BEEF-vdW predicts that RbCuSi$_2$ (P4$_2$/mmc, no. 131) has a V/N of 45.8 A^3/atom.

SevenNet-l3i5 (machine-learned potential) gives CoPt$_2$Pd$_2$ (I4/mmm, no. 139) (at 5 GPa) a V/N of 14.2 A^3/atom.

PBEsol gives ScPdGa (Pnma, no. 62) a Debye temperature (elastic) of 296.5 K.

AM05 predicts that RhGe (F-43m) has a density of states N(E) averaged over approximately E$_F$ ± 0.2 eV of 0.389 states/eV per atom, an average Fermi velocity of 8.430 10⁵ m/s and an energy per atom referenced to the Pnma structure of 668.2 meV per atom.

PBEsol predicts that CuSnNS (R$\bar{3}$m, no. 166) has a V/N of 14.8 A^3/atom.

HSE06+D3 predicts that fcc Ar (Fm-3m) has a CBM effective mass of 0.61 m_0. When it is measured, the electron mass is 0.45 m_e (solid, from Wannier series of CH3I impurity, impurity exciton spectra).

GAM predicts that Ca$_2$CdPBi (Cmc2$_1$, no. 36) (-0.75% axial strain in the [100] direction) has a V/N of 28.6 A^3/atom.

PET-OMat-S (machine-learned potential) predicts that Fe$_7$Pt$_3$PdNi$_3$ (P4mm, no. 99) (remark: without LO-TO splitting) has a highest Γ-point phonon frequency of 278 cm^-1.

rev-vdW-DF2 gives vanadium diselenide (VSe$_2$) (R3m, no. 160) a magnetic moment of 0.12 μ_B/atom.

vdW-DF2 gives BiSb3P4Te4 (P1) (remark: doubtful: it relaxed to a cell whose proportions differ from the given one's by over 8%) a CBM effective mass of 0.34 m_0.

SevenNet-l3i5 (machine-learned potential) predicts that Cr$_3$Mo$_3$Sn$_2$ (R$\bar{3}$, no. 148) has a lowest zone-center optical phonon frequency (negative if imaginary) of 61.89 cm^-1.

PBEsol gives Au2AgIn2Sn (R3m) a V/N of 22.5 A^3/atom.

rev-vdW-DF2 predicts that MnPd5As (P4/mmm) (spins up-up-down) has a theoretical energy band gap of 0.00 eV.

LDA gives germanium selenide (GeSe) (P6$_3$/mmc, no. 194) (under biaxial strain of -2.4% in the (10$\bar{1}$0) plane) a V/N of 20.8 A^3/atom. When unstrained GeSe (Pnma) is measured, the volume is 22.57 Å³/atom (diffraction).

PBEsol gives V$_2$Re$_7$ (P$\bar{3}$m1, no. 164) (under biaxial strain of -1.6% in the (0001) plane) a V/N of 14.0 A^3/atom.

r2SCAN gives RaSrCaFeSe$_6$ (F$\bar{4}$3m, no. 216) a magnetic moment of 0.36 μ_B/atom.